DFT results

At the BLYP level, stannite Cu<sub>2</sub>ZnGeSe<sub>4</sub> (space group I-42m) shows a mean atomic volume of 24.1 Å³/atom. Experimentally, it has a volume of 21.73 Å³/atom (diffraction).

According to r²SCAN+D3, LuCoC<sub>2</sub> (space group Amm2) has a longitudinal sound velocity of 5.97 km s⁻¹, a v<sub>T</sub> of 3.41 km s⁻¹ and a Debye temp. of 500 K. As measured, it has a Debye temperature of 444 K (orthorhombic CeNiC2-type, calorimetric, low temperature specific heat).

According to vdW-DF3-opt2, Dy4GaSbS9 (space group Aea2) has a mean atomic volume of 21.4 Å³/atom. As measured, it has a volume of 21.73 Å³/atom (293 K, diffraction).

According to RPBE, beta-Ge<sub>3</sub>N<sub>4</sub> has a computed band-gap energy of 1.66 eV.

At the PBE level, PtS (space group P4<sub>2</sub>/mmc) shows an a of 3.531 Å and a c of 6.112 Å. In experiments on it, a = 3.47, c = 6.109 Å (tetragonal).

According to r²SCAN+D4, BaMnF<sub>4</sub> (space group Cmc2<sub>1</sub>) has a computed direct band gap of 3.47 eV.

According to vdW-DF-cx, β-BeI<sub>2</sub> has an a of 12.089 Å and a c of 21.411 Å. In experiments on it, a = 12.19, c = 21.325 Å (diffraction).

At the r²SCAN+U level, T′-Nd<sub>2</sub>CuO<sub>4</sub> (space group I4/mmm) (remark: 4f levels left out) shows a computed direct band gap of 1.20 eV.